| compound | experiment | theory | density of states within about 0.2 eV of the Fermi level [states/eV per atom] | mean Fermi velocity [10⁵ m/s] | shear modulus (Hill average) [GPa] | Young's modulus (Hill average) [GPa] | elastic constant C11 [GPa] | elastic constant C12 [GPa] |
|---|---|---|---|---|---|---|---|---|
| B1 HfN | shear modulus = 174 GPa (rock salt), Young's modulus = 498 GPa (rock salt, orientation average from single-crystal elastic constants), C11 = 679 GPa (295 K, neutron scattering), C12 = 119 GPa (rock salt) | PBE | 0.310 | 10.70 | 159.2 | 399.7 | 593.0 | 111.1 |